Formula	Symmetry	Method	Volume [Å³ per atom]	experimental value
Ag3Y5Ca	Amm2	PBEsol	27	-
lead metastannate (PbSnO3)	R-3c	r2SCAN	13	PbSnO3 (Fd-3m): volume = 15.39 Å³/atom (diffraction)
Sn4Ga6PdCuCa6	P-62m	PET-MAD-S 1.6 (machine-learned potential)	23	-
AuRhBa4	P4/mmm	PET-OMat-S (machine-learned potential)	40	-
Ga6Co5Mn	Immm	r2SCAN	12	-
Sc2Hf2Pd9Pt3	I4/mmm	PBEsol	15	-
cubic perovskite potassium niobium oxide	-	PBE0	13	KNbO3 (P4mm): volume = 12.98 Å³/atom (diffraction)
Ti3VAl2N2	P3m1	PBEsol	12	-
MnK2I6	Fm-3m	r2SCAN	39	-
Ta15PbBaO32	R3	vdW-DF3-opt2	13	-
CsNa2Li3Bi2	P3m1	LDA	30	-
GaAl3P3Bi	R3m	LDA	22	-